Simulation summary

In the lab, Ge2Sb2SeTe4 (alloy, R-3m) shows a band gap of 0.59 eV (film, FTIR reflectance and ellipsometry). Ge2Sb2SeTe4 (Cm) was studied in AM05+SOC, where its computed energy band gap equals 0.00 eV.

Within HSE06@PBE, cubic perovskite CsCdF3 (Pm-3m) is found to have a computed energy band gap of 5.33 eV.

A sheet of PtAsF was studied in DFT-LDA, where its lowest ω_opt(Γ) (< 0 if imaginary) equals 184.1 cm^-1.

Within DFT (PBE), K₂Ca₂AsSb (P4mm) is found to have a volumetric mass density of 2.676 g/cc, a mean nearest-neighbour distance of 3.174 Å, a length of lattice vector a of 5.230 Å, a unit-cell edge length c of 8.055 Å and an average distance from the K site to its first coordination shell of 3.773 Å.

A sheet of HfSeTe was studied in rSCAN, where its ionization potential (IP) equals 4.98 eV.

Within DFT (PBEsol), orthorhombic perovskite SrHfO₃ (Pnma) (+3.6% biaxial strain in the (001) plane, other dimensions held) (remark: doubtful) is found to have an elastic strain energy of 37.38 meV/atom.

Ni₂AgIn (P-6m2) (+1.5% biaxial strain in the (0001) plane) was studied in MACE-MPA-0 (machine-learned potential), where its cell volume per atom equals 17.0 A^3/atom.

SnSi₅Ge₆ (Cm) (+0.5% uniaxial strain along [010]) was studied in GFN1-xTB (tight binding) (remark: doubtful: the gap is so narrow that the bands may be inverted), where its directionally averaged hole effective mass (harmonic mean) equals 0.182 m_0.

β-TiPt was studied in DFT-LDA, where its density of states within about 0.2 eV of the Fermi energy equals 1.413 states/eV per atom and its ⟨v_F⟩ equals 3.938 10⁵ m/s.

GeZrO₄ (P-4m2) was studied in DFT (PBE), where its length of lattice vector a equals 3.468 Å, its unit-cell edge length c equals 5.502 Å, its volumetric mass density equals 5.719 g/cc, its mean nearest-neighbour distance equals 1.963 Å and its minimum nearest-neighbour distance for Zr equals 1.992 Å.

Within PET-OMat-S (machine-learned potential), Ba₂TiSnO₆ (P4/mmm) (+1.6% biaxial strain in the (100) plane, other dimensions held) is found to have an elastic strain energy of 7.344 meV/atom and a ⟨σ_∥⟩ (tension positive) of 5.059 GPa.

Within r2SCAN meta-GGA, InAl₂GaAs₃Sb (P1) is found to have a length of lattice vector a of 7.235 Å, a unit-cell parameter b of 8.340 Å, a unit-cell edge length c of 8.348 Å, a volumetric mass density of 4.721 g/cc and a mean nearest-neighbour distance of 2.499 Å.

ordered Si₀.₈₇₅Ge₀.₁₂₅ (P-43m) was studied in DFT (PBE), where its cell volume per atom equals 20.9 A^3/atom.

Within DFT (PBEsol), Ag₃Cu₃Sn₂ (Pmm2) (-0.75% biaxial strain in the (001) plane) is found to have a length of lattice vector a of 4.456 Å, a unit-cell parameter b of 5.757 Å, a unit-cell edge length c of 5.012 Å, a volumetric mass density of 9.707 g/cc, a mean nearest-neighbour distance of 2.729 Å and a shortest Cu–X distance (X in the first shell) of 2.682 Å.

Ti₄Nb₂CN₅ (P-3m1) (on the lattice of Hf4Nb2CN5) was studied in PW91, where its density of states within about 0.4 eV of the Fermi energy equals 0.427 states/eV per atom.

As measured, unstrained TiO2 (P42/mnm) has a volume of 10.41 Å³/atom (diffraction). rutile (TiO₂) (-0.5% biaxial strain in the (001) plane) was studied in DFT-LDA, where its cell volume per atom equals 10.0 A^3/atom.

Within SCAN, PbSrHfSnO₆ (Pmmm) (at 9 GPa) is found to have an electron band mass of 0.52 m_0.

ordered W₀.₅Mo₀.₅Ru₃ (P-6m2) was studied in r2SCAN meta-GGA, where its density of states within about 0.2 eV of the Fermi energy equals 1.001 states/eV per atom.

Within DFT (PBEsol), PdNi₆Cu₂Sn₃ (P-3m1) (at 4.5 GPa) is found to have a cell volume per atom of 12.8 A^3/atom.

NaCrSe₂ (R-3m) was studied in r2SCAN meta-GGA (remark: doubtful: it includes the strain energy of another functional's geometry), where its enthalpy of formation equals -1.10 eV/atom.

AgIn (Fd-3m) was studied in PET-OMat-S (machine-learned potential), where its cell volume per atom equals 21.7 A^3/atom.

Nb₃V₂N₅ (I4/mmm) was studied in DFT (PBEsol), where its length of lattice vector a equals 3.027 Å, its unit-cell edge length c equals 21.36 Å, its volumetric mass density equals 7.644 g/cc, its mean nearest-neighbour distance equals 2.102 Å, its shortest Nb–X distance (X in the first shell) equals 2.137 Å and its d_max from Nb to its first coordination shell equals 2.253 Å.

CsGeFI₂ (P4/mmm) was studied in PET-MAD-S 1.6 (machine-learned potential), where its elastic stiffness c44 equals 14.27 GPa, its Poisson's ratio (Voigt–Reuss–Hill average) equals 0.269, its longitudinal wave velocity of the polycrystalline aggregate equals 3.102 km/s, its polycrystalline transverse sound velocity equals 1.743 km/s and its Θ_D (elastic) equals 179.6 K.

Within PET-OMAD-S (machine-learned potential), IrAgCdSn (P21) is found to have a compression modulus of 121 GPa.

Within PET-OMat-S (machine-learned potential), ordered Sn₀.₅Ge₀.₅N (Ima2) (-3% biaxial strain in the (010) plane) is found to have an elastic strain energy of 18.23 meV/atom and a ⟨σ_∥⟩ (tension positive) of -7.104 GPa.

Hf₄Zr₃Sn (Pmm2) (-1% uniaxial strain along [010]) was studied in DFT (PBEsol), where its density of states within about 0.2 eV of the Fermi energy equals 0.890 states/eV per atom, its elastic strain energy equals 0.844 meV/atom and its applied uniaxial stress (σ > 0 for tension) equals -1.501 GPa.

TiNbN₂ (P-6m2) was studied in DFT-LDA, where its density of states within about 0.2 eV of the Fermi energy equals 0.470 states/eV per atom and its ⟨v_F⟩ equals 3.608 10⁵ m/s.

Measurements on Pd3Fe (Pm-3m) find a = 3.849 Å. Within DFT (PBEsol), L12 Pd₃Fe is found to have a volumetric mass density of 11.11 g/cc, a mean nearest-neighbour distance of 2.706 Å, a length of lattice vector a of 3.827 Å and a mean Pd-site bond distance (CN = 12) of 2.706 Å.

Measurements on unstrained PbBr2 (Pnma) find a band gap of 4.1 eV (8 K, two-photon excitation spectroscopy). Within GW (G0W0@PBE), PbBr₂ (Cmce) (+3% biaxial strain in the (001) plane) is found to have a computed energy band gap of 3.59 eV.

Within Stillinger-Weber (force field), Cd₃Hg₃S₅Se (P3m1) is found to have a cell volume per atom of 25.5 A^3/atom.

Within PBE0@PBE, CsSrCl₃ (Cm) (+0.75% uniaxial strain along [100]) is found to have a computed direct gap E_g,dir of 7.345 eV.

ordered InSe₀.₅S₀.₅ (P6₃mc) was studied in PET-MAD-S 1.6+D3(BJ) (machine-learned potential), where its cell volume per atom equals 27.8 A^3/atom.